Computed values

- Bi₂TiO₅ (Cmc2₁): HSE06 hybrid DFT computed energy band gap 3.89 eV
- Bi3InS6 (R3m): HSE06 hybrid DFT computed energy band gap 1.34 eV
- LiSb₃O₈ (C2/c): DD-RSH-CAM with spin-orbit coupling computed energy band gap 4.72 eV
- Ti7Nb8SnC16 (P-1): r2SCAN meta-GGA computed energy band gap 0.00 eV
- Ag₃Cu₃P₂S₈ (P1): HSE06 hybrid DFT computed energy band gap 2.34 eV [measured: Ag1.5Cu1.5PS4 (alloy, Pmn21): band gap 2.37 eV (diffuse reflectance)]
- KPrCdTe3 (Cmcm): HSE06 hybrid DFT (remark: 4f levels left out) computed energy band gap 2.06 eV
- tetragonal scheelite BiVO₄ (I4₁/a): HSE06 hybrid DFT computed energy band gap 3.41 eV
- Ba₂SnS₄ (P2₁/c): DD-r²SCANH with spin-orbit coupling computed energy band gap 3.64 eV
- C40 TaGe₂: r²SCANh computed energy band gap 0.00 eV [measured: band gap 0 eV (C40, a metal, no gap)]
- Ag₄Sn₃Se₈ (R3̄m): HSE06 hybrid DFT computed energy band gap 0.00 eV
- LaSb₃Se₆ (P2₁/m): HSE06 hybrid DFT computed energy band gap 1.25 eV
- Lu₂MoO₆ (C2/c): HSE06 with spin-orbit coupling computed energy band gap 3.18 eV
- Zn₄TeSe₂S (I4̄2m): HSE06+D3 computed energy band gap 2.52 eV
- FeSbSe (P2₁/c): HSE06 hybrid DFT computed energy band gap 1.17 eV
- Wadsley–Roth Nb₉VO₂₅: HSE06 hybrid DFT computed energy band gap 3.51 eV
- NaAg₇Ga₈O₁₆ (P1): r²SCANh computed energy band gap 1.72 eV
- AsSe₂ (C2): HSE06 hybrid DFT computed energy band gap 1.81 eV
- DyCuOSe (P4/nmm): HSE06 hybrid DFT (remark: 4f levels left out) computed energy band gap 2.35 eV
- Ag16Mg8ScGa7F56 (C2/m): HSE06 hybrid DFT computed energy band gap 3.84 eV
- defect chalcopyrite HgGa2Se4 (I-4): DD-r²SCANH with spin-orbit coupling computed energy band gap 1.97 eV [measured: band gap 1.95 eV (single crystal, photoelectric measurements)]
- SrAcIn₂ (Fm3̄m): r2SCAN meta-GGA computed energy band gap 0.00 eV
- ordered Ga₀.₇₅Al₀.₂₅N (Pm): DD-r²SCANH with spin-orbit coupling computed energy band gap 4.33 eV [measured: Ga0.75Al0.25N (alloy, P63mc): band gap 3.95 eV (film, 106 nm, 300 K, spectroscopic ellipsometry)]
- CdIn₂F₄ (I4/mmm): DD-RSH-CAM with spin-orbit coupling computed energy band gap 4.05 eV
- Ba2BiInS5 (Cmc21): an optimally tuned hybrid with spin-orbit coupling computed energy band gap 2.38 eV [measured: band gap 1.55 eV]
- CoSi15(CN2)8N16 (P1): HSE06 hybrid DFT computed energy band gap 1.53 eV
- Ba₃In₂P₄ (C2/c): HSE06 hybrid DFT computed energy band gap 1.82 eV
- BeSnP2 (I-42d): DD-r²SCANH with spin-orbit coupling computed energy band gap 1.66 eV
- BaMg(SeO₃)₂ (P2₁/c): HSE06 hybrid DFT computed energy band gap 5.29 eV
- La₃Ni₃Sn (P6₃/m): r2SCAN meta-GGA computed energy band gap 0.00 eV
- Ag₂HgGeTe₂Se₂ (C2): HSE06 hybrid DFT computed energy band gap 0.58 eV
- CsZnScSe3 (Cmcm): r²SCAN+rVV10 computed energy band gap 1.98 eV
- HgGaSbTe (R3m): r²SCANh computed energy band gap 0.27 eV